Computed values

Compound, Space group, System, Method, Remark, Result, expt.
tetragonal FeRu2Nb, P4/mmm, "(110) face, thickness t = 11.0 Å", LDA (VWN), -, calculated band gap 0.0 eV, -
Cd2ZnS3, P63mc, "(10-10) surface, 6.9 Å film", GGA-PBEsol, -, ionization potential 5.8 eV, -
monoclinic AuAgS, P21/m, "arsenic-on-sulfur substitution, 1/12 substitution", optB88-vdW, doubtful: it includes the strain energy of another functional's geometry, substitution energy 1.3 eV, -
tetragonal CuNi8, I4/mmm, "(110) face, thickness t = 20.8 Å", MEAM (force field), -, surface energy 1.9 J/m2, -
wurtzite-stannite Cu2MgSiSe4, -, "tungsten-on-silicon substitution, 1/4 substitution", r2SCAN+D3(BJ), doubtful: it includes the strain energy of another functional's geometry, substitution energy 2.2 eV, -
tetragonal Au3BaGe, I4mm, "(100) face, thickness t = 4.7 Å", r2SCAN+SOC, -, density of states within about 0.2 eV of the Fermi level 0.587 states/eV per atom, -
cubic FeCo, Pm-3m, -, GGA-PBEsol, -, volume 11 Å³/atom, volume = 11.66 Å³/atom (diffraction)
cubic AlIrRuZr, F-43m, "palladium-on-ruthenium substitution, 1/8 substitution", r²SCAN, -, calculated gap between filled and empty levels 0.000 eV, -